{"compound": "rock salt silicon carbide", "lab value": "SiC (3-layer polytype, F-43m): Debye temperature = 1110 K (calorimetric, T→0 limit from published cryogenic heat capacities); SiC (phase not stated): longitudinal speed of sound = 12099 m/s, or 12.099 km/s (ceramic), transverse speed of sound = 7640 m/s (ceramic, density 3.1 g/cm3, acoustic microscopy pulse echo)", "method": "PET-OMAD-S (machine-learned potential)", "vL (polycrystal) [km/s]": 12.54, "aggregate shear-wave velocity VS [km/s]": 8.365, "elastic-constant Debye temperature TD [K]": 1349}
{"compound": "Cs3 Nb1 O9 Ta2", "space_group": "P-3m1", "method": "SevenNet-l3i5 (machine-learned potential)", "Voigt–Reuss–Hill shear modulus [GPa]": 108.7, "VRH-averaged elastic modulus E [GPa]": 270.1, "elastic stiffness coefficient c11 [GPa]": 315.1, "elastic stiffness coefficient c12 [GPa]": 99.74, "elastic stiffness coefficient c13 [GPa]": 108.6, "elastic stiffness coefficient c33 [GPa]": 306.3}
{"compound": "C3 Hf2 V1", "space_group": "P-3m1", "method": "SevenNet-l3i5 (machine-learned potential)", "V/N [Å³/atom]": 11.4}
{"compound": "Mg2 S1 Te1", "space_group": "Cm", "method": "DFT-PBEsol", "V/N [Å³/atom]": 27.4}